Simulation summary

Q: What does HSE06 give for GaTiTaO6 in P42nm?
A: The computed VBM–CBM gap is 3.56 eV.

Task: estimate the r²SCAN+rVV10 result for LaInS3 in Pnma.
Answer: G 42 GPa and modulus of elasticity in tension 108 GPa

Q: What does r²SCAN+rVV10 give for the Ta3W2 (001) surface in I4/mmm?
A: The specific surface energy is 3.20 J/m^2.

Task: estimate the r2SCAN result for MgPb3 in P-6m2.
Answer: mean atomic volume 28.9 Å³ per atom

Task: estimate the an optimally tuned hybrid (PBE-based) result for Ga2GeTe in I-42d.
Answer: tuned fraction of short-range exact exchange 24.0 % and spread of the WF selected for tuning 4.66 Å²

Q: What does HSE06 with independent particles, at long wavelengths give for Sr2AmTiO6 in P4/mmm?
A: The static birefringence Δn (HSE06, IPA) is 0.038 and the long-wavelength refractive index (HSE06-IPA) is 2.09.

Q: What does r2SCAN give for La3Cu2 in I4/mmm?
A: The total magnetic moment per atom is 0.00 μ_B/atom.

Task: estimate the TASK result for Mg4TeSe2S in R-3m.
Answer: computed min. direct gap minus E_g (TASK mGGA) 1.02 eV

Q: What does r²SCAN0 give for SrAu2O4 in I41/a?
A: The total magnetic moment per atom is 0.00 μ_B/atom.

Q: What does Boltzmann equation in r²SCAN+rVV10, with Sr's mass set to 207.2 give for SrSbO2Cl in Cmcm (temperature: 300, mass of: Sr, mass: 207.2)?
A: The off-diagonal share of the phonon thermal conductivity at 300 K from r2SCAN Boltzmann transport with one atomic species assigned a different mass is 2.89 %, the Γ_4ph/Γ_total of heat-carrying phonons at 300 K (r2SCAN, BTE, mass of one element changed) is 7.2 %, the phonon mean free path at 50% cumulative lattice thermal conductivity at 300 K (BTE, r2SCAN, one element's mass changed) is 18.0 nm, the κ_ph,a (300 K, r2SCAN BTE, modified mass for one atomic species) is 3.12 W/m·K, the phonon thermal conductivity along the b axis at T = 300 K from r²SCAN Boltzmann transport calculations with the mass of one atomic species modified is 1.74 W/m·K and the lattice thermal conductivity along the c axis at 300 K (BTE, r2SCAN, one element's mass modified) is 7.05 W/m·K.

Q: What does r²SCAN's bands fitted to HSE06's (with spin-orbit coupling) give for RbBi4Se7 in C2/m?
A: The E_g used (HSE06+SOC) is 0.91 eV.

Task: estimate the r2SCAN result for Sr2AgCoN2 in Pmmm.
Answer: total magnetic moment per atom 0.00 μ_B/atom

Q: What does HSE06 give for Mn2InW3Se8 in Cm?
A: The computed VBM–CBM gap is 0.59 eV.

Q: What does r²SCAN+rVV10 give for La4CoIn in F-43m?
A: The crystal density is 7.04 g/cm^3, the decomposition energy (negative if stable) is 47 meV per atom, the cohesive energy (E_coh) is 4.33 eV/atom and the N(E_F) is 1.03 per eV per atom.

Q: What does HSE06 give for clinoenstatite (magnesium metasilicate) in P21/c?
A: The computed VBM–CBM gap is 6.75 eV.
Experimentally, MgSiO3 (enstatite, Pbca) has a band gap of 8.8 eV (300 K, normal-incidence specular reflectance).

Task: estimate the phonons at Γ and the response to a field (r²SCAN+rVV10) result for Ag2AlBSe4 in I-4.
Answer: zero-frequency dielectric constant ε(0) given to AMSET 9.4 and effective polar optical phonon energy 23 meV

Q: What does r2SCAN give for La3Cu4Ga4 in Immm?
A: The electrical resistivity due to phonon scattering at 300 K along the least resistive direction is 64.74 μΩ cm.

Q: What does r2SCAN give for the Chevrel-phase NaMo6Se8 (01-12) surface?
A: The specific surface energy is 0.41 J/m^2.

Q: What does Eliashberg theory (on r²SCAN's linear response, with PBEsol's spin-orbit correction) give for Hf2Zr3N4 in C2/m (spin-orbit: if heavy)?
A: The clean-limit coherence length (r2SCAN, with any SOC correction) is 46 nm, the r2SCAN pairing gap variation over the Fermi surface, with spin-orbit correction if any is 52 % and the λ⟨ω²⟩ (r2SCAN, with any SOC correction) is 948 meV².

Task: estimate the r2SCAN result for the Sr4SnN4 (100) surface in C2/c.
Answer: ionization potential (IP) 2.84 eV

Q: What does r2SCAN give for Sc2BC2 in I4/mmm?
A: The plasma energy ħω_p (r2SCAN) is 3.86 eV, the electrical resistivity due to phonon scattering at 77 K, calculated with Ziman's formula and the r2SCAN functional is 0.92 μΩ cm, the electron transport lifetime τ_tr at 300 K (Drude model, r2SCAN) is 16.1 fs, the phonon-limited (1/ρ)(dρ/dT) at T = 300 K is 0.493 % per K, the resistivity anisotropy ρ_max/ρ_min (r2SCAN) is 2.47 and the electrical resistivity due to phonon scattering at 300 K in the direction of highest conductivity, calculated with r²SCAN is 12.26 μΩ cm.

Q: What does r2SCAN give for the Cu2ZnSiTe2Se2 (100) surface in C2?
A: The ionization potential (IP) is 4.73 eV.

Q: What does Boltzmann equation in the hybrid HSE06 give for Ba3Ir2O9 in R-3c (temperature: 300)?
A: The avg. phonon linewidth/frequency (300 K, BTE, HSE06) is 3.63 % and the fractional contribution of the wave-like channel to κ_ph at T = 300 K (BTE, HSE06 force constants) is 25.82 %.

Task: estimate the HSE06 result for Ag2HgGeSe4 in I-42m.
Answer: computed direct gap E_g^dir 0.52 eV, computed E_gap with SO coupling 0.43 eV, crystal density 6.24 g/cm^3 and decomposition energy (negative if stable) -4 meV per atom

Q: What does r2SCAN give for Sc5P3 in P63/mcm?
A: The crystal density is 3.67 g/cm^3, the decomposition energy (negative if stable) is 18 meV per atom, the cohesive energy (E_coh) is 5.10 eV/atom and the N(E_F) is 0.65 per eV per atom.

Task: estimate the Meep, on r²SCAN result for Y2CoSn6 in Cmmm.
Answer: extinction ratio of the wire-grid polariser at a wavelength of 248 nm 25.3 dB and optical transmission through the wire-grid polarizer (WGP) at 248 nm 50 %

Task: estimate the r²SCAN+rVV10 result for Hf2ZrN4 in Pnma.
Answer: pressure dependence of the mean index of refraction d⟨n⟩/dP 1.20 10⁻³ per GPa, maximum stress-optic constant C 6.62 per TPa, largest longitudinal-mode acousto-optic figure of merit 3.69 10⁻¹⁵ s³/kg and max. Brillouin FOM (n⁷p²/ρv) 527 10⁻⁹ m² s/kg

Q: What does r²SCAN+rVV10 give for Cu2ZnSnTe2Se2 in C2 (remark: without scattering by electrons)?
A: The BTE-calculated LTC along the a axis at 300 K using r2SCAN is 6.80 W/m·K, the b-axis lattice thermal conductivity at 300 K from the Boltzmann transport equation with r2SCAN is 7.09 W/m·K, the c-axis lattice thermal conductivity at 300 K from the Boltzmann transport equation with r2SCAN is 7.21 W/m·K, the isotopically pure average lattice thermal conductivity at 300 K (r2SCAN, BTE) is 7.05 W/m·K and the r2SCAN Boltzmann-transport lattice thermal conductivity κ_l along the best-conducting direction at 300 K is 7.25 W/m·K.

Q: What does r2SCAN give for orthorhombic dicobalt phosphide?
A: The mean atomic volume is 10.6 Å³ per atom.
When it is measured, the volume is 10.92 Å³/atom (diffraction).

Q: What does r2SCAN give for the (041) surface of BaMg11Au in C2/m?
A: The specific surface energy is 0.77 J/m^2.

Q: What does Boltzmann equation in r²SCAN give for chalcopyrite lithium aluminum telluride?
A: The off-diagonal fraction κ_OD/κ_L at 300 K (BTE, r2SCAN) is 1.31 %, the lattice thermal conductivity anisotropy ratio κ_max/κ_min at 300 K (BTE, r2SCAN) is 1.34, the minimum over directions of the lattice thermal conductivity κ_l at 300 K from r2SCAN Boltzmann transport is 6.41 W/m·K, the r2SCAN Boltzmann-equation mean phonon linewidth relative to frequency at 300 K is 1.13 % and the lattice thermal conductivity (κ_xx + κ_yy + κ_zz)/3 at 300 K in r2SCAN is 7.14 W/m·K.

Task: estimate the r²SCAN+rVV10 result for luzonite Ga3AlAs4 in P-43m.
Answer: total magnetic moment per atom 0.00 μ_B/atom